DFT results

With EAM (force field), we obtain for NiAl5 (P2/m) a volume of 14.7 Å³/atom.
Calculations on a neutral missing Ba atom (V_Ba) in Al₂B₂BaO₇ (R32, #155) (48 atoms per supercell) with GGA-PBE yield a net spin moment of the cell of 1.986 μB and a largest spin moment on one atom of 0.147 μB.
Calculations on the (100) surface of HfTiO4 (P-421m) (9.5 Å film) with GGA-PBE yield an electron affinity of 4.53 eV.
Calculations on the (001) facet of GeSiW (C2/m, #12) (18.1 Å thick) with GGA-PBE yield a work function of 4.70 eV.
Calculations on Sb4Se3Te3 (P2/m) with r2SCAN+rVV10 yield a mean spacing of the layers of 10.15 Å.
With vdW-DF-cx, we obtain for a B atom occupying a Si lattice site (B_Si) (site 1 of 3) in CSi₅ (C2/m, #12) (10% B doping) a density of states within about 0.4 eV of the Fermi level of 0.143 states/eV per atom.
With PET-OMat-S (machine-learned potential), we obtain for the (11-20) facet of CoFe₃NiPt (P3m1, #156) (7.9 Å thick) a surface energy of 2.01 J/m2.
Calculations on Cr₄MnO₈V (F-43m, #216) with GGA-PBEsol (remark: not the ground state) yield a largest spin moment on one atom of 4.135 μB and an energy of mixing from Cr2VO4 and Cr2MnO4 in the Fd-3m structure of 3.795 meV/atom.
With GGA-PBEsol, we obtain for the (11-20) surface of CuPt-ordered InGaSb2 (R3m) (4.5 Å film) a surface energy of 0.40 J/m2.
With RPBE, we obtain for a sheet of TiSnS4 (P2/m) (2 layers) (remark: doubtful) a work function of 6.14 eV.
With PET-OMat-S (machine-learned potential), we obtain for a Zn atom occupying an In lattice site (Zn_In) (next to 6 Sb) in InSb (Cmcm, #63) (1 out of 12) a substitution energy of 0.39 eV.
With rVV10, we obtain for a Sb atom occupying a Se lattice site (Sb_Se) in Se₂Te₂VW (P-6m2, #187) (1 out of 8) a lattice constant a of 3.513 Å, a lattice constant c of 13.44 Å, a mean distance from the doped site to its 3 nearest neighbours of 2.797 Å and a change in volume per atom of 0.570 %.
With GGA-PBE, we obtain for LiGeTaO5 (Pnma) a volume of 12.6 Å³/atom. In experiments on LiGeTaO5 (C2/c), the volume is 12.59 Å³/atom (diffraction).
With TASK, we obtain for an As atom occupying a S lattice site (As_S) (7-fold site) in Cs₂S₃ (Cmc2₁, #36) (16.7% As doping) (remark: doubtful) a calculated widest gap near the Fermi level of 1.010 eV.
Calculations on BrCs₂I (P4/mmm, #123) with r2SCAN+D3(BJ) yield a mean electron effective mass of 0.32 m_e.
With DFT-LDA, we obtain for a 2D sheet of BiSbSnTe₄ (R3m, #160) (2-layer stack) an electron affinity of 4.53 eV.
Calculations on CGeSi₈ (P1, #1) with SevenNet-l3i5 (machine-learned potential) yield a volume of 18.5 Å³/atom.
With DFT-LDA, we obtain for the (001) facet of Au₂Mn (I4/mmm, #139) (13.0 Å thick) a net magnetic moment of 1.35 μB/atom.
Calculations on vacancy-ordered double perovskite Br₆PtRb₂ (Fm-3m, #225) with rSCAN yield a calculated widest gap near the Fermi level of 1.466 eV and a calculated gap between filled and empty levels of 1.466 eV.
With GGA-PBE, we obtain for CdSe₂Te₂Zn₃ (Cmm2, #35) a mean electron effective mass of 0.07 m_e.
With GGA-PBE, we obtain for ZnSn2O5 (Cmcm) a lattice constant a of 3.990 Å, a lattice constant b of 10.49 Å, a lattice constant c of 10.42 Å, a density of 5.832 g/cm³, a mean distance to the nearest neighbour of 2.034 Å and a shortest distance between two atoms of 1.977 Å.
With GGA-PBEsol, we obtain for a Ga atom occupying a Ge lattice site (Ga_Ge) in Ge₂ScTaTe₂ (P4mm, #99) (1 out of 8) a substitution energy of 0.07 eV.
Calculations on CoFe₄ (I4/m, #87) with GGA-PBE yield a lattice constant a of 6.374 Å, a lattice constant c of 2.848 Å, a density of 8.102 g/cm³, a mean distance to the nearest neighbour of 2.459 Å and a mean distance from Fe to its 8 nearest neighbours of 2.470 Å.
With revTPSS, we obtain for a P atom occupying an O lattice site (P_O) (4-fold site) in HfO₆Sr₂Ti (I4/m, #87) (1 out of 24) (remark: doubtful: it includes the strain energy of another functional's geometry) a substitution energy of 7.60 eV.